Computed values

Formula, Space group, Case, measured, Functional, Remark, Result
tetragonal CuRh₂Pt, I4̄m2, -, -, SevenNet-l3i5 (machine-learned potential), -, lowest zone-centre optic mode frequency (negative when imaginary) 107.3 1/cm
triclinic SrAs₂Se₂S₂, P1, -, -, r2SCAN+D3(BJ)-ATM, doubtful: it includes the strain energy of another functional's geometry, E_f -0.8 eV atom⁻¹
Ce2N2Se, P-3m1, -3% biaxial strain in the (0001) plane, -, PBEsol+SOC, -, E_strain 26.19 meV atom⁻¹; average in-plane stress (σxx + σyy)/2 (tensile > 0) -8.182 GPa
rhombohedral GeBi₂SeTe₃, R3m, -, -, vdW-DF2, -, E_f -0.2 eV atom⁻¹
monoclinic Na₂AcYS₄, P2/m, pressurized to 1.5 GPa, -, PET-MAD-S 1.6 (machine-learned potential), without LO-TO splitting, highest optical phonon frequency at Γ 298 1/cm
Cs2GeP2, Ibam, -2.4% biaxial strain in the (100) plane, -, PET-MAD-S 1.6 (machine-learned potential), -, lowest zone-centre optic mode frequency (negative when imaginary) 44.92 1/cm
NOCl, P21/c, at 6 GPa, -, HSE06+D3(BJ), doubtful: it relaxed to a cell whose proportions differ from the given one's by over 8%, V/N 15 Å³ per atom
rhombohedral Ir₂PtAl₄, R3̄m, -, -, PET-OMAD-S (machine-learned potential), -, V/N 15 Å³ per atom
orthorhombic YNi₄Sn, Cmmm, -, -, HISS, -, V/N 15 Å³ per atom
rhombohedral CaCu₄As₂, R3̄m, -, -, DFT-LDA, -, E_f -0.4 eV atom⁻¹
tetragonal LaBiO₂Te, I4mm, -, -, sX-LDA, -, calculated energy gap 1.2 eV
orthorhombic ScGaAl₂N₄, Pmm2, +4.5% isotropic strain within the (001) plane, -, PET-OMat-S (machine-learned potential), -, E_strain 27.25 meV atom⁻¹; average in-plane stress (σxx + σyy)/2 (tensile > 0) 7.602 GPa
tetragonal Ca₄HgO₅, I4/m, -, -, DFT (PBEsol), -, lowest zone-centre optic mode frequency (negative when imaginary) 97.54 1/cm
tetragonal Ba₃In₂O₆, I4/mmm, -, "band gap = 2.8 eV (tetragonal, powder)", DFT-LDA, -, calculated energy gap 0.9 eV
tetragonal LaY₂Cd, P4/mmm, -, -, PET-MAD-S 1.6 (machine-learned potential), -, V/N 31 Å³ per atom
triclinic ZnGa₂S₂Te₂, P1, -, -, PBEsol+U, doubtful, harmonic mean of the directional hole effective masses 0.302 m0